zirconium disulphide (ZrS2) in #186, keeping the VS2 lattice by rVV10 → average DOS within approximately ±0.2 eV of the Fermi level 0.288 states/eV per atom
gurimite (barium orthovanadate), 4 GPa by HSE06+BSE → binding energy of the lowest Q = 0 exciton 1.884 eV, E_opt (first bright exciton) 3.814 eV, BSE refractive index at 589 nm 2.022
GaAlAsBi in #156 by HSE06 hybrid DFT (remark: doubtful: it includes the strain energy of another functional's geometry) → E_form -0.22 eV per atom
MgZn5O6 in #157 by r2SCAN meta-GGA → mean atomic volume 11.8 Å3/atom
ZrInAl2 in #119 by MS1 → average DOS within approximately ±0.2 eV of the Fermi level 0.317 states/eV per atom, mean Fermi speed 6.580 10⁵ m/s
HfPd2Ag in #139 by PET-OMat-S (machine-learned potential) → elastic modulus C44 89.13 GPa, Poisson's ratio (Hill) 0.319, longitudinal sound speed in the polycrystalline material 4.436 km s⁻¹, isotropic aggregate V_S 2.288 km s⁻¹, elastic Debye temperature θ_D 298.0 K
Sc4Zn3AgSn4 in #44 by DFT (PBEsol) → average DOS within approximately ±0.4 eV of the Fermi level 0.433 states/eV per atom
Mn2Fe3 in #69 by MEAM (force field) → bulk modulus 158 GPa; vs expt.: Mn2Fe3 (alloy, Fm-3m): bulk modulus 123 GPa (293 K, ultrasonic pulse-echo overlap)
TiTaCoAl5 in P4/mmm by DFT (PBEsol) (remark: not the ground state) → E_form -0.23 eV per atom
BaMgPt2Zn in #119 by PET-MAD-S 1.6 (machine-learned potential) → mean atomic volume 21.6 Å3/atom
MgScTa in #107 by DFT (PBEsol) → ρ(300 K) 50.3 μΩ-cm
HfSSe in #156, 2 GPa by r2SCAN+D3(BJ) → lowest ω_opt(Γ) (< 0 if imaginary) 19.52 cm^-1